Q: What does DFT-HSE06 give for Cu4Mg4NiO9 in C2/m?
A: The calculated lowest direct bandgap is 3.26 eV, the density is 5.32 g/cm3 and the formation energy with respect to competing phases is 44 meV/atom.

Q: What does DFT-HSE06 give for Sn2GeS3 in Pnma?
A: The calculated lowest direct bandgap is 1.45 eV and the calculated band gap including spin-orbit coupling is 1.06 eV.

Q: What does DFT-HSE06 give for BaAl2O(BO3)2 in P21/m?
A: The calculated lowest direct bandgap is 6.23 eV.
In experiments on BaAl2O(BO3)2 (R32), the optical gap is 6.19 eV.

Q: What does DFT-HSE06 give for BiAsO3 in P21/c?
A: The calculated lowest direct bandgap is 4.09 eV and the calculated band gap including spin-orbit coupling is 3.35 eV.

Q: What does DFT-HSE06 give for fergusonite LaNbO4 in C2/c?
A: The calculated lowest direct bandgap is 5.44 eV and the calculated band gap including spin-orbit coupling is 5.37 eV.
Experiment gives it a band gap of 4.35 eV (monoclinic fergusonite, powder, UV-vis diffuse reflectance).

Task: estimate the DFT-HSE06 result for Zn2PdO4 in P4122.
Answer: calculated lowest direct bandgap 3.19 eV, calculated band gap including spin-orbit coupling 3.04 eV, density 6.54 g/cm3 and formation energy with respect to competing phases 8 meV/atom

Task: estimate the DFT-HSE06 result for CsGaTe2 in C2/c.
Answer: calculated lowest direct bandgap 2.38 eV and calculated band gap including spin-orbit coupling 1.95 eV

Q: What does DFT-HSE06 give for ordered Hg0.25Zn0.75P2 in Pc?
A: The calculated lowest direct bandgap is 1.35 eV and the calculated band gap including spin-orbit coupling is 1.35 eV.

Q: What does DFT-HSE06 give for WSeS in P321?
A: The calculated lowest direct bandgap is 1.72 eV.
As measured, WSeS (alloy, P63/mmc) has an optical gap of 1.77 eV (1 layer, micro-photoluminescence peak).

Task: estimate the DFT-HSE06 result for RbGaSe2 in C2/c.
Answer: calculated lowest direct bandgap 2.84 eV

Q: What does DFT-HSE06 give for K3TaO4 in Pnma?
A: The calculated lowest direct bandgap is 5.78 eV and the calculated band gap including spin-orbit coupling is 5.74 eV.

Task: estimate the DFT-HSE06 result for Be2GeSiAs4 in P2_1.
Answer: calculated lowest direct bandgap 1.60 eV

Task: estimate the DFT-HSE06 result for B20 osmium monosilicide.
Answer: calculated lowest direct bandgap 1.19 eV
Experimentally, it has a band gap of 0.34 eV (direct).

Q: What does DFT-HSE06 give for dibarium trisilicate in P2_1/c?
A: The calculated lowest direct bandgap is 6.30 eV.

Q: What does DFT-HSE06 give for K2Mg2AsP in P4mm?
A: The calculated lowest direct bandgap is 2.21 eV, the calculated band gap including spin-orbit coupling is 2.11 eV, the density is 2.48 g/cm3 and the formation energy with respect to competing phases is 3 meV/atom.

Task: estimate the DFT-HSE06 result for NaBa2AlO4 in Pnma.
Answer: calculated lowest direct bandgap 4.22 eV, density 4.74 g/cm3 and formation energy with respect to competing phases 5 meV/atom